## diindium trioxide (C2/m), (001)-oriented surface, t_film = 13.2 Å
vdW-DF2 results
remark: doubtful: it includes the strain energy of another functional's geometry
surface energy: 0.81 J/m2

## wurtzite aluminium nitride (P6₃mc), (101̄0)-oriented surface, t_film = 8.1 Å
PBE+D4 results
calculated smallest direct gap: 2.662 eV
experimental value: bulk AlN (adamantine, P63mc): band gap 6.2 eV (300 K)

## elemental antimony (Fm3̄m)
PBE results
lattice constant a: 4.793 Å
density: 7.346 g/cm³
mean distance to the nearest neighbour: 3.389 Å
mean distance from Sb to its 12 nearest neighbours: 3.389 Å
experimental value: a = 4.61 Å (diffraction); Sb (grey, R-3m): density 6.69 g/cm³

## orthorhombic strontium zirconium trioxide (Pnma), (100)-oriented surface, t_film = 11.6 Å
PBEsol results
mean distance to the nearest neighbour: 2.111 Å
distance between the film's outermost nuclei: 10.59 Å
shortest distance between two atoms: 1.926 Å

## ordered In₀.₅Ga₀.₅Se (P3m1), ultrathin sheet, number of layers: 4
PBE+D3(BJ) results
mean distance to the nearest neighbour: 2.571 Å
height between the outermost atoms: 29.50 Å
mean spacing of the layers: 8.129 Å

## MgZn₂O₃ (R3), neutral Mg-site vacancy (site 1 of 2), 24 atoms/cell
LDA results
remark: doubtful: the moment doesn't fit the electron count, so bands are partly filled on this k-mesh
net spin moment of the cell: 1.74 μB
largest spin moment on one atom: 0.279 μB

## tetragonal CsO2 (I4/mmm)
rSCAN results
remark: doubtful
density of states within about 0.4 eV of the Fermi level: 1.334 states/eV per atom

## MoNbS₄, ultrathin sheet
PW91 results
remark: doubtful
density of states within about 0.4 eV of the Fermi level: 0.464 states/eV per atom

## Li₃Zn₂SbO₆ (C2/m)
SevenNet-l3i5 (machine-learned potential) results
volume: 10.1 Å³/atom

## Mg₂PBr (R3m), (112̄0)-oriented surface, t_film = 16.9 Å
HSE06@PBE results
ionization energy: 5.55 eV

## SiGe (P21), neutral H interstitial, 32-atom cell
PBE results
calculated widest gap near the Fermi level: 0.236 eV
calculated gap between filled and empty levels: 0.000 eV
experimental value: Si0.5Ge0.5 (alloy, amorphous): optical gap 1.43 eV (film, hydrogenated a-Si,Ge:H, about 50 at.% Ge, magnetron sputtered, Tauc plot)

## Mg3SbBi (P3m1), neutral O interstitial, under -0.8% of biaxial strain in the (0001) plane, 45-atom cell, from the pure elements
PBE results
remark: doubtful: it includes the strain energy of another functional's geometry
defect formation energy: -3.20 eV